Simulation summary

monoclinic Pd5AuAgIn5 (No. 8) / PBEsol / ΔEf -0.37 eV/atom
cinnabar (HgS) (P3221), +0.75% biaxial strain in the (11-20) plane / rev-vdW-DF2 / total energy per atom referenced to zero strain 0.379 meV per atom / average in-plane stress (tensile positive) 0.331 GPa
hexagonal ZrPdGe (No. 187) / PET-OMAD-S (machine-learned potential) / Debye temperature ΘD from the average sound velocity 346.5 K
InGa6N7 (R3m) / PET-OMat-S (machine-learned potential) / V/N 12.3 Å^3/atom
monoclinic C28H22O2S4 (No. 14), under an applied pressure of 2 GPa / rVV10 (remark: without LO-TO splitting) / top zone-centre optical mode 3176 cm-1
CsMg4SbAs2 (P4/mmm), +2% biaxial strain in the (100) plane, other dimensions held / HSE06 (remark: doubtful: two programs disagree under PBEsol) / orientationally averaged effective hole mass (harmonic average) 0.407 mₑ
monoclinic C29H23OP (No. 9), under an applied pressure of 2 GPa / r2SCAN+D3(BJ) / V/N 8.9 Å^3/atom; vs measured: C29H23OP (Cc) at ambient pressure: volume = 10.57 Å³/atom (273 K, diffraction)
2H-CuCrO2, spin-parallel state / PBEsol / highest spin moment of any atom 2.817 μ_B; vs measured: CuCrO2 (R-3m): ordered moment = 2.8 μB (for Cr, give or take 0.2, the largest moment of an elliptical helix, at 5 K, by neutron diffraction, on a single crystal)
triclinic La4AlGa3O12 (No. 2) / r2SCAN / V/N 11.6 Å^3/atom
triclinic C14H12N2Se4 (No. 2), under an applied pressure of 2 GPa / r2SCAN+D3(BJ) / CBM effective mass 0.82 mₑ
cubic Cu6GeO8 (No. 225), under an applied pressure of 6 GPa / LDA / mean density of states in a window of roughly ±0.4 eV centred on EF 0.422 states/eV per atom
orthorhombic Au2Ag3NiIn2 (No. 38) / MACE-MPA-0 (machine-learned potential) / lowest zone-center optical phonon frequency (negative if imaginary) 36.14 cm-1